[r²SCAN+U] K₂CrBr₄F (P4/mmm): volume = 28.9 A^3/atom
[DFT-r2SCAN] CaAu (Pm3̄m), non-spin-polarized: volume = 23.4 A^3/atom
[r²SCAN+rVV10] CsGeBr₂Cl (Pmn2₁): volume = 34.0 A^3/atom
[DFT-r2SCAN] Zr2SiP6 (P-62m), no spin: volume = 17.1 A^3/atom
[DFT-r2SCAN] ZnMoN₂ (P6₃/mmc): volume = 9.8 A^3/atom
[DFT-r2SCAN] VMoOsB₆ (P3m1), non-spin-polarized: volume = 8.8 A^3/atom
[r²SCAN+D4] PBrCl₄ (P4̄3m): volume = 32.3 A^3/atom
[DFT-r2SCAN] antiperovskite Ni₃InC, non-spin-polarized: volume = 11.3 A^3/atom
[vdW-DF3-opt2] BiTeI (Pnma): volume = 36.5 A^3/atom
[DFT-r2SCAN] VOBr (Pmmn): volume = 18.6 A^3/atom; vs measured: volume = 17.92 Å³/atom (diffraction)
[DFT-r2SCAN] Sc₂ZnGa (I4/mmm): volume = 18.5 A^3/atom
[r²SCAN+rVV10] Lu₂MgSe₄ (I4̄m2): volume = 24.3 A^3/atom